compound	space group	system	theory	remark	result	experimental value
monoclinic Zn2SiGeP4	#7	-	PET-OMat-S+D3(BJ) (machine-learned potential)	-	atomic volume 19.2 A^3/atom	-
orthorhombic WTiO4	#65	-	DFT-PBE	-	incompressibility 231 GPa	-
B20 CoSi	#198	+2.4% biaxial (111) strain at constant perpendicular cell length	GFN1-xTB (tight binding)	without LO-TO splitting	maximum zone-center phonon frequency (no LO-TO splitting) 371 cm^-1	unstrained CoSi (B20 cubic, P213): highest zone-centre phonon 423.4 cm⁻¹ (single crystal, 40 K, inelastic neutron scattering)
rhombohedral Sc2O3	#167	-	DFT-PBEsol	without LO-TO splitting	maximum zone-center phonon frequency (no LO-TO splitting) 638 cm^-1	Sc2O3 (Ia-3): highest zone-centre phonon 669 cm⁻¹ (powder, Raman)